{"compound": "HfZrTiN₃", "space_group": "I4mm", "method": "r2SCAN", "remark": "doubtful: it includes the strain energy of another functional's geometry", "E_f [eV atom⁻¹]": -1.96}
{"compound": "GaAl₂As₃", "space_group": "P3m1", "method": "PBE", "cell volume per atom [Å^3/atom]": 23.6}
{"compound": "Mg₂TiGeO₆", "space_group": "R3", "system": "-2% biaxial strain in the (0001) plane", "method": "PBE", "remark": "doubtful: the differences between the cells may be largely numerical noise or rounding", "harmonic average of the effective mass of holes over crystal directions [m_e]": 1.357}
{"compound": "Si4C3Ge", "space_group": "Amm2", "method": "rev-vdW-DF2", "E_f [eV atom⁻¹]": 0.21}
{"compound": "TaPbSe2", "space_group": "P-6m2", "method": "r2SCAN", "electronic density of states near the Fermi level (within about 0.2 eV) [states/eV per atom]": 0.409, "average vF [10⁵ m/s]": 5.338}
{"compound": "YSc₃Al₂N₆", "space_group": "C2", "system": "-1% biaxial strain in the (001) plane", "method": "PBE", "calculated direct band gap [eV]": 1.363}
{"compound": "CoPdNiSi₆", "space_group": "P3m1", "method": "r2SCAN", "E_f [eV atom⁻¹]": -0.32}
{"compound": "β-Zn2V2O7", "space_group": "C2/m", "system": "-1.2% uniaxial strain along [100]", "method": "LDA", "CBM effective mass [m_e]": 1.30}
{"compound": "ordered InTe₀.₅S₀.₅", "space_group": "Fmmm", "system": "+1.6% uniaxial strain along [001], other dimensions held", "method": "LDA", "remark": "doubtful: the gap is so narrow that the bands may be crossed or inverted", "calculated direct band gap [eV]": 0.045}
{"compound": "BaSnO3", "space_group": "P63/mmc", "measured": "BaSnO3 (Pm-3m): volume 13.87 Å³/atom (diffraction)", "method": "PBEsol", "cell volume per atom [Å^3/atom]": 16.2}
{"compound": "W2MoGe2Si4", "space_group": "Cm", "method": "AM05", "remark": "doubtful: it includes the strain energy of another functional's geometry", "E_f [eV atom⁻¹]": -0.38}
{"compound": "ordered In₀.₅Ga₀.₅S₀.₂₅Se₀.₇₅", "space_group": "P3m1", "system": "-3% uniaxial strain along [11-20]", "method": "SevenNet-0+D3(BJ) (machine-learned potential)", "cell volume per atom [Å^3/atom]": 26.1}
{"compound": "RbZnCO₃F", "space_group": "P6̄m2", "method": "SevenNet-l3i5 (machine-learned potential)", "cell volume per atom [Å^3/atom]": 14.0}
{"compound": "wurtzite GaP", "space_group": "P6₃mc", "measured": "GaP (zincblende, F-43m): static permittivity 11.1 (300 K)", "method": "r2SCAN", "static k value": 11.1}
{"compound": "Sc₂GaAl₃N₆", "space_group": "P3m1", "method": "PET-OMAD-S+D3(BJ) (machine-learned potential)", "single-crystal elastic constant C44 [GPa]": 142.2, "VRH Poisson's ratio": 0.211, "polycrystalline longitudinal elastic wave velocity vl [km s⁻¹]": 9.665, "transverse sound velocity vt of the polycrystalline aggregate [km s⁻¹]": 5.848, "θD from the mean sound velocity [K]": 917.5}
{"compound": "Nb3VCN3", "space_group": "Pmm2", "system": "+2% uniaxial strain along [010]", "method": "PBE", "lattice constant a [angstrom]": 3.076, "b lattice parameter [angstrom]": 4.462, "c [angstrom]": 6.181, "ρ [g cm⁻³]": 7.512, "nearest-neighbor distance averaged over all atoms [angstrom]": 2.144, "shortest Nb–neighbor distance in the first coordination shell [angstrom]": 2.145}